orthorhombic CoAuSi$_2$(100) surface in Pmn2$_1$, 3.5 Å film
functional: PBE
surface energy: 1.13 J m⁻²

trigonal In$_2$AlNP$_2$ in P3m1
functional: PBEsol
unit-cell edge length a: 3.839 Å
lattice parameter c: 9.511 Å
ρ: 4.549 g cm⁻³
mean distance to the closest neighbouring atom: 2.278 Å
min. internuclear distance: 2.157 Å

orthorhombic TiTaAl$_4$(010) surface in Amm2, 7.9 Å film
functional: PBEsol
remark: doubtful: it includes the strain energy of another functional's geometry
surface energy: 1.96 J m⁻²

alpha-tin monosulfide(110) surface, 7.6 Å film
functional: HSEsol
conduction band minimum below the vacuum level: 4.07 eV
observed: SnS (Pnma): electron affinity 3.65 eV (single crystal, 300 K, XPS and IPES)

monoclinic niobium oxide diiodide in C2
functional: PBE+D3(BJ)
calculated largest eigenvalue gap in the neighborhood of the Fermi level: 0.752 eV
calculated energy of the lowest unoccupied state relative to the highest occupied state: 0.752 eV
observed: NbOI2 (C2): optical gap 1.74 eV (nanostructure, 100 nm, optical absorption)

trigonal In$_2$SbP in P3m1
functional: r2SCAN+rVV10
G$_{Hill}$: 24.94 GPa
VRH-averaged elastic modulus E: 64.96 GPa
elastic stiffness c11: 89.15 GPa
elastic stiffness c12: 40.94 GPa
elastic stiffness c13: 30.21 GPa
elastic stiffness c33: 112.2 GPa

monoclinic SbVSe$_4$ in P2/m
functional: PBE+D3(BJ)
remark: doubtful: the cell's symmetry or starting geometry may have kept it from a lower structure
mean distance to the closest neighbouring atom: 2.538 Å

monoclinic ScInGaN$_3$ in Cm
functional: PBEsol
calculated electronic band gap: 1.51 eV

InGa2P3 in P63mc, neutral P vacancy (next to 1 Ga and 3 In), 36-atom cell, from the pure elements
functional: MACE-MPA-0+D3(BJ) (machine-learned potential)
E$_{form}$: 1.30 eV

monoclinic HfSnS$_2$Se$_2$ in Pm, 2D form, 1 layer
functional: PBE+D3(BJ)
cleaving energy: 0.35 J m⁻²

orthorhombic MgZnO$_2$(100) surface in Cmmm, 11.8 Å film
functional: r2SCAN
surface energy: 3.19 J m⁻²

tetragonal tungsten trioxide(100) surface in P4/ncc, 7.9 Å film
functional: r2SCAN
conduction band minimum below the vacuum level: 6.94 eV
observed: WO3 (P21/c): electron affinity 6.4 eV

InCu3O2 in R-3m, (0001) surface, 6.5 Å film
functional: PBEsol
surface energy: 0.11 J m⁻²

SnSiO4 in Cmmm, (010) surface, 9.8 Å film
functional: PBE
ionisation energy: 6.98 eV

zinc-blende tin carbide
functional: r2SCAN
unit-cell edge length a: 5.051 Å
ρ: 6.737 g cm⁻³
mean distance to the closest neighbouring atom: 2.187 Å
average bond length from Sn to its 4 closest atoms: 2.187 Å

orthorhombic CoCu$_2$S$_4$ in Imma
functional: r2SCAN
average bond length from Cu to its 4 closest atoms: 2.291 Å

B20 manganese monosilicide(001) surface, 4.5 Å film
functional: PBEsol
magnetization M: 1.08 μ_B/atom

monoclinic KLaTi$_2$O$_6$ in Cm
functional: LDA
calculated largest eigenvalue gap in the neighborhood of the Fermi level: 2.050 eV
calculated energy of the lowest unoccupied state relative to the highest occupied state: 2.050 eV

ZnAl in R-3m
functional: PBE
remark: doubtful: the k-mesh, or the interpolation on it, may be too coarse
density of states within about 0.4 eV of the Fermi energy: 0.321 states/eV per atom

hexagonal calcium magnesium silicide(11$\bar{2}$0) surface in P$\bar{6}$m2, 9.1 Å film
functional: vdW-DF-C09
remark: doubtful: it includes the strain energy of another functional's geometry
surface energy: 1.09 J m⁻²

orthorhombic SnGeN$_2$(010) surface in Ima2, 3.8 Å film
functional: PBEsol
ionisation energy: 5.01 eV

monoclinic Zr$_6$CN$_5$ in C2/m
functional: SevenNet-0 (machine-learned potential)
volume per atom: 12.4 A^3/atom

rhombohedral Sc$_2$ZnSnO$_6$ in R3, point defect N$_{O}$ (site 2 of 2), 16.7% N
functional: PBEsol
remark: doubtful
maximum spin magnetic moment on a single atom: 0.499 μ_B

tetragonal cesium superoxide in I4/mmm
functional: PBE
volume per atom: 24.4 A^3/atom
observed: volume 24.55 Å³/atom (diffraction)